formula	space group	system	method	remark	highest optical phonon frequency at Γ [cm⁻¹]	expt.
RbMgAs	P4/nmm, tetragonal	-	PBEsol+D3(BJ)	without LO-TO splitting	307	-
Ruddlesden-Popper distrontium titanate	I4/mmm, tetragonal	+1.5% biaxial (001) strain at constant perpendicular cell length	DFT (PBEsol)	without LO-TO splitting	554	unstrained Sr2TiO4 (I4/mmm): highest zone-centre phonon 578 cm⁻¹ (powder, Raman)
MnPd5P	P4/mmm	-	MACE-MPA-0 (machine-learned potential)	without LO-TO splitting	296	-
RaBi2O6	P-31m	-	DFT (PBEsol)	without LO-TO splitting	552	-
AgAu₃Al₄O₈	R3̄m, rhombohedral	-	SevenNet-0 (machine-learned potential)	without LO-TO splitting	645	-
TiNb2Mo3	Cmmm	-	PET-MAD-S 1.6 (machine-learned potential)	without LO-TO splitting	259	-
PuRu₃C	Pm3̄m, cubic	-	DFT (PBEsol)	without LO-TO splitting	482	-
Ni₇Ag	Fmm2, orthorhombic	-	EAM (force field)	without LO-TO splitting	306	-
Co₆CdCu₂Si₃	Cmmm, orthorhombic	-	PET-OMat-S (machine-learned potential)	without LO-TO splitting	404	-
CsRbRhCl4Br2	I-4m2	-	DFT (PBEsol)	without LO-TO splitting	323	-
Pb₃Hg₂Te₅	R3̄m, rhombohedral	-	PET-MAD-S 1.6 (machine-learned potential)	without LO-TO splitting	108	-
Ti₇Nb₆	R3̄m, rhombohedral	-	SevenNet-l3i5 (machine-learned potential)	without LO-TO splitting	241	-
BaYBi	I4/mmm, tetragonal	-	PET-MAD-S 1.6 (machine-learned potential)	without LO-TO splitting	153	-
Zr₃CN₂	P3̄m1, trigonal	-	PET-OMat-S (machine-learned potential)	without LO-TO splitting	664	-
VFe₂Sn₃	Cmmm, orthorhombic	-	PET-OMat-S (machine-learned potential)	without LO-TO splitting	290	-
FeAlGe	P42/mmc	-	DFT (PBEsol)	without LO-TO splitting	412	-
PbNiC₂O₆	R3̄m, rhombohedral	-	SevenNet-l3i5 (machine-learned potential)	without LO-TO splitting	1356	-
C₁₂H₁₂CrO₆	R3, rhombohedral	-	HSE06+D3(BJ)	without LO-TO splitting	3402	-
PbSi₆CGe₆	Cm, monoclinic	-	PET-OMAD-S (machine-learned potential)	without LO-TO splitting	669	-
PbBi2O4	C2/m	-	MACE-MPA-0 (machine-learned potential)	without LO-TO splitting	456	-
CsAcS₂	P6₃/mmc, hexagonal	-	DFT (PBEsol)	without LO-TO splitting	244	-
CaFeNiSi₂	I4̄m2, tetragonal	-	DFT (PBEsol)	without LO-TO splitting	400	-
Zn₂CdTe₃	Cmc2₁, orthorhombic	-	SevenNet-0+D3(BJ) (machine-learned potential)	without LO-TO splitting	172	-
Si6H16O4P2	P-1	-	rVV10	without LO-TO splitting	3149	-
Sr₃HfSnO₇	I4mm, tetragonal	-	MACE-MPA-0+D3(BJ) (machine-learned potential)	without LO-TO splitting	717	-
GaAl5As6	Pmm2	+1.2% biaxial strain in the (001) plane	DFT (PBEsol)	without LO-TO splitting	370	-
Hf₄V₅	I4/mmm, tetragonal	-	PET-OMat-S (machine-learned potential)	without LO-TO splitting	275	-
Ir₃Ni₂	R3̄m, rhombohedral	-	PET-OMat-S (machine-learned potential)	without LO-TO splitting	250	-
Ag2ReCl6	Fm-3m	-	DFT (PBEsol)	without LO-TO splitting	380	-
Fe2RuMn3Ni2	R3m	-	PET-OMat-S (machine-learned potential)	without LO-TO splitting	266	-
V₅Co	Cmmm, orthorhombic	-	MEAM (force field)	without LO-TO splitting	267	-
KVF₂Cl₂	P4/mmm, tetragonal	-	MACE-MPA-0 (machine-learned potential)	without LO-TO splitting	443	-